Calculated properties

Formula & Symmetry & System & Functional & Remark & Result & experimental value \\
\hline
(100) Fr4OCl2 surface & I4/mmm, tetragonal & slab thickness = 5.8 Å & N12 & doubtful: it includes the strain energy of another functional's geometry & E_surf 0.00 J/m^2 & - \\
InGa3P3Sb & Pmm2, orthorhombic & Ge_{Sb} defect, 1 of 4 replaced & r²SCAN & - & a-axis length 3.935 Å; length of lattice vector b 8.141 Å; c-axis length 5.745 Å; average bond length at the dopant site (4 nearest neighbors) 2.523 Å; relative change in volume per atom -1.710 % & - \\
PdTaF6 & C2/m & - & PBEsol+DMFT & - & maximum dynamically screened moment of a d shell in the paramagnetic state 0.958 μB; instantaneous d-shell moment (maximum over sites) 1.000 μB & - \\
Sn4Ge4S3Se5 & Pm & Sb substituting for Se (site 4 of 5), 1 in 10 & r2SCAN+rVV10 & - & a-axis length 8.986 Å; length of lattice vector b 3.902 Å; c-axis length 11.17 Å; average bond length at the dopant site (3 nearest neighbors) 2.893 Å; relative change in volume per atom 0.041 % & - \\
ZrTi2V3C6 & C2/m & Mo substituting for Ti, 1 in 4 & r²SCAN & - & average DOS within approximately ±0.4 eV of the Fermi level 0.413 states/eV per atom & - \\
TiCoNiCu & F-43m & Rh substituting for Ni, 1 in 8 & r²SCAN & - & substitution energy E_sub -0.59 eV & - \\
AuI & Cmcm, orthorhombic & S_{I} defect, 1 of 16 replaced & HSE06+D3(BJ) & - & substitution energy E_sub 1.60 eV & - \\
Cs2GeCl5I & I4mm & - & PBEsol & - & formation energy from the elements -1.42 eV per atom & - \\
La2Cu2O5 & P42/m, tetragonal & Zr_{La} defect, 1 of 8 replaced & r²SCAN & - & substitution energy E_sub 0.02 eV & - \\
CuTa2O6 & Immm & Ag substituting for Cu (site 2 of 2), 1 in 4 & LC-ωPBE & - & calculated ε(lowest unoccupied) − ε(highest occupied) 7.157 eV; net magnetic moment of the simulation cell (spin only) 2 μB; largest local spin magnetic moment μ_spin 0.755 μB & - \\
(100) MoPd7 surface & I4/mmm, tetragonal & slab thickness = 9.7 Å & vdW-DF3-opt2 & - & average DOS within approximately ±0.2 eV of the Fermi level 1.062 states/eV per atom & - \\
Co3AgCu & Pm, monoclinic & Au_{Cu} defect (site 2 of 2), 1 of 8 replaced & PBEsol & - & average DOS within approximately ±0.4 eV of the Fermi level 1.060 states/eV per atom; DOS spin polarization near EF -70.03 %; net magnetic moment of the simulation cell (spin only) 39.92 μB; largest local spin magnetic moment μ_spin 1.743 μB & - \\
FrLuS2 & - & thin (11-20)-oriented layer, slab thickness of about 8 Å, surface indexed in the ordered cell & SG4 & - & ionisation energy 4.04 eV & - \\
YAgS2 & C2, monoclinic & - & LDA & doubtful: it includes the strain energy of another functional's geometry & formation energy from the elements -1.40 eV per atom & - \\
Rb2AsP2 & Fmmm & neutral Rb vacancy (8-fold site), 50-atom cell & LDA & doubtful & net magnetic moment of the simulation cell (spin only) 0.001 μB; largest local spin magnetic moment μ_spin 0.000 μB & - \\
Zr3C2Sn & P63/mmc, hexagonal & neutral V_{Zr} defect (3-fold site), 36-atom host supercell, chemical potentials taken from the elemental phases & PET-MAD-S 1.6 (machine-learned potential) & - & formation energy 4.78 eV & - \\
MgFePd6 & P4/mmm, tetragonal & Ag_{Mg} defect, 1 of 4 replaced & PBEsol & - & average DOS within approximately ±0.4 eV of the Fermi level 0.886 states/eV per atom; DOS spin polarization near EF -14.81 %; largest local spin magnetic moment μ_spin 3.243 μB & - \\
Nb3V3IrAu & R3, rhombohedral & - & SOGGA & - & calculated band gap 0.00 eV & - \\
Mo3Rh5 & Amm2, orthorhombic & neutral V_{Mo} defect (site 2 of 3), 32-atom cell, Mo-rich growth conditions & r²SCAN & - & formation energy 2.02 eV & - \\
(11-20) SnGe3Se3Te surface & R3m, rhombohedral & slab thickness = 4.0 Å & SevenNet-l3i5 (machine-learned potential) & - & E_surf 0.16 J/m^2 & - \\
Ba2FeNbO6 & P4/mmm, tetragonal & Hf_{Nb} defect, 1 of 4 replaced & PBEsol+DMFT & not the ground state & maximum dynamically screened moment of a d shell in the paramagnetic state 4.575 μB; instantaneous d-shell moment (maximum over sites) 4.620 μB & - \\
(010) YHOSe surface & P21/m, monoclinic & slab thickness = 5.9 Å & PBEsol & - & electron affinity (EA) 2.50 eV & - \\
Sn4TeSe3 & Pm-3m, cubic & - & LDA & doubtful: differences from other cells or methods may come from unequal k-meshes, smearings or other settings & ω_max(Γ) of the simulation cell 124.2 1/cm & - \\
Cs2Se & - & thin (010)-oriented layer, film thickness ~10 Å & HSEsol & - & ionisation energy 3.10 eV & - \\
Sc2Pt9Zn & P4/mmm, tetragonal & neutral V_{Pt} defect (site 4 of 4), 24-atom supercell & r²SCAN & - & mean radial displacement of the defect's first coordination shell (positive outward) -0.035 Å; largest host-atom relaxation distance 0.106 Å & - \\
Y3PdAl5 & P31m, trigonal & neutral Pd_{Y} defect, 27-atom supercell & r²SCAN & - & mean radial displacement of the defect's first coordination shell (positive outward) -0.044 Å; largest host-atom relaxation distance 0.224 Å & - \\
(100) Mn2Fe5Al surface & I4/mmm, tetragonal & slab thickness = 3.9 Å & HISS & doubtful & E_vac − EF 4.42 eV & - \\
InAl4As3Sb2 & Cm, monoclinic & neutral As_{Al} defect (next to 2 As and 2 Sb), 30-atom host supercell, chemical potentials taken from the elemental phases & HSE06 & doubtful: it includes the strain energy of another functional's geometry & formation energy 2.16 eV & - \\
Co2B & I4/mcm, tetragonal & - & r²SCAN & - & average DOS within approximately ±0.4 eV of the Fermi level 0.646 states/eV per atom; DOS spin polarization near EF -60.13 %; largest local spin magnetic moment μ_spin 1.451 μB & ordered moment = 0.81 μB (single crystal, for Co, magnetometry) \\
(11-20) Y2PtTe surface & R3m, rhombohedral & slab thickness = 6.2 Å & HSE06 & doubtful: the gap is so narrow that the bands may be crossed or inverted & calculated band gap 0.11 eV & - \\
(100) Tl2ZnSnSe4 surface & I-42m, tetragonal & slab thickness = 8.0 Å & PBEsol & - & E_surf 0.19 J/m^2 & - \\
(100) SrPdMnGe2 surface & I-4m2, tetragonal & slab thickness = 6.4 Å & HSE06 & - & calculated band gap 0.00 eV & - \\